DFT results

Task: estimate the r²SCAN result for orthorhombic SmPdGa (No. 62).
Answer: mean atomic volume 20.3 Å³ per atom

Task: estimate the r²SCAN result for trigonal Sc3Mg2Os (No. 164).
Answer: mean atomic volume 19.8 Å³ per atom

Task: estimate the r2SCAN0 result for Ba15CrHf16O48 (I4mm).
Answer: mean atomic volume 14.4 Å³ per atom

Task: estimate the r²SCAN result for trigonal Zn2Mn2Nb2O9 (No. 165).
Answer: mean atomic volume 11.3 Å³ per atom
As measured, Zn2Mn2Nb2O9 (P3c1) has a volume of 11.46 Å³/atom (diffraction).

Q: What does r²SCAN give for B32 NaIn?
A: The mean atomic volume is 24.5 Å³ per atom.
In the lab, it shows a volume of 24.63 Å³/atom (diffraction).

Task: estimate the r2SCANh result for Bi2TeS2 (R3m).
Answer: mean atomic volume 29.9 Å³ per atom

Task: estimate the HSE result for monoclinic Ba2LaTaO6 (No. 12).
Answer: mean atomic volume 16.1 Å³ per atom

Q: What does r2SCAN+rVV10 give for monoclinic Ag2CdSnSe2S2 (No. 7)?
A: The mean atomic volume is 25.8 Å³ per atom.